Q: What does PET-OMAD-S (machine-learned potential) give for TaTiSi3C5 (Cm)?
A: The volume is 11.6 Å³ per atom.

Q: What does PBEsol+SOC give for intermetallic Mn2NiZn3 (P4/mmm, #123)?
A: The density of states within about 0.2 eV of the Fermi level is 0.658 states/eV per atom, the largest spin moment on one atom is 2.800 μB and the largest orbital moment on one atom, in size is 0.014 μB.

Q: What does DFT-PBEsol give for calcium gold phosphide (CaAu4P2) (R-3m, #166)?
A: The volume is 18.3 Å³ per atom.

Q: What does DFT-HSE06 give for scandium aluminum gallium nitride (ScAl6GaN8) (P3m1, #156) (+3.6% uniaxial strain along [0001], other dimensions held)?
A: The onset of strong absorption (10 per μm) is 4.915 eV, the reflectance at 589 nm is 13.14 %, the refractive index at 589 nm is 2.137, the extinction coefficient at 589 nm is 0.000, the refractive index at 193 nm is 2.564 and the extinction coefficient at 193 nm is 0.551.

Q: What does DFT-PBEsol give for Na2SO4 (anhydrous sodium sulfate) (Cmcm, #63)?
A: The lowest optical phonon at the zone centre (negative if imaginary) is 31.87 cm⁻¹, the mean electronic relative permittivity is 2.303 and the long-wavelength refractive index (mean over directions) is 1.518.
When Na2SO4 (Fddd) is measured, the refractive index is 1.485 (at 589 nm).

Q: What does SevenNet-l3i5 (machine-learned potential) give for β-Cr2N (P-31m) (at 16 GPa)?
A: The volume is 9.3 Å³ per atom.
In the lab, Cr2N (P-31m) at ambient pressure shows a volume of 9.97 Å³/atom (diffraction).

Q: What does DFT-HSE06 give for intermetallic TiIrCuAl5 (P3m1, #156) (remark: doubtful: it includes the strain energy of another functional's geometry)?
A: The formation energy is -0.50 eV per atom.

Task: estimate the vdW-DF2 result for LaV2O6 (C2/m) (+1.5% biaxial strain in the (010) plane).
Answer: volume 16.6 Å³ per atom

Q: What does r2SCAN+SOC give for C24H56BiI9N4 (P-1) (+1.5% uniaxial strain along [010])?
A: The hole mass (harmonic mean over directions) is 3.637 m_e.

Q: What does OFR2 give for rock-salt cadmium(II) selenide (-1.5% uniaxial strain along [001])?
A: The density of states within about 0.2 eV of the Fermi level is 0.250 states/eV per atom, the mean Fermi velocity is 3.583 10⁵ m/s, the energy relative to the unstrained cell is 1.958 meV/atom and the uniaxial stress, positive in tension is -1.717 GPa.

Q: What does GAM give for Ba2FeTaO6 (barium iron tantalate) (P4/mmm, #123) (-0.8% biaxial strain in the (001) plane) (remark: not the ground state)?
A: The magnetic moment is 0.46 μB per atom.

Task: estimate the MS1 result for Ga8Se5S3 (P3m1).
Answer: computed smallest direct gap 1.580 eV